DFT results

Q: What does PET-MAD-S 1.6 (machine-learned potential) give for ZrZn2Ge in P4/mmm?
A: The bulk modulus K is 106 GPa.

When LaSCl (Pbcm) is measured, the volume is 28.01 Å³/atom (diffraction).
Task: estimate the HSE result for LaSCl in Pnma.
Answer: V/N 23.8 Å³/atom

Task: estimate the r²SCAN result for AgBSe2 in C2/m.
Answer: unit-cell edge length a 10.81 angstrom, b 7.743 angstrom, lattice parameter c 4.024 angstrom, D_calc 5.618 g cm⁻³, mean nearest-neighbour (NN) spacing 2.116 angstrom and β (conventional cell) 103.8 °

Q: What does PET-OMat-S (machine-learned potential) give for zinc-blende BeS in F-43m (-1.5% biaxial strain in the (001) plane)?
A: The energy relative to the unstrained structure is 3.614 meV atom⁻¹ and the average in-plane normal stress (+ tensile, − compressive) is -2.691 GPa.

Q: What does rVV10 give for PbCl4 in I-42m (at 1.5 gigapascals)?
A: The frequency of the lowest Γ-point optical mode (negative values denote imaginary frequencies) is 57.89 cm-1.

Task: estimate the r²SCAN result for RhIn2 in Fm-3m.
Answer: mean magnitude of the group velocity on the Fermi surface 8.927 10⁵ m/s, G_VRH 31.61 GPa, Young's modulus (Voigt–Reuss–Hill average) 86.31 GPa, direction-averaged Drude plasma frequency 7.263 eV, direction-averaged resistivity scaling figure of merit (ρ_0λ) 8.994 10⁻¹⁶ Ω m² and ν (Hill average) 0.365

Q: What does r²SCAN give for SrAuZnSi2 in I-4m2?
A: The V/N is 19.3 Å³/atom.

Task: estimate the rVV10 result for SnGeSe4 in C2/m (+1.5% (100) biaxial strain) (remark: without LO-TO splitting).
Answer: top zone-centre optical mode 222 cm-1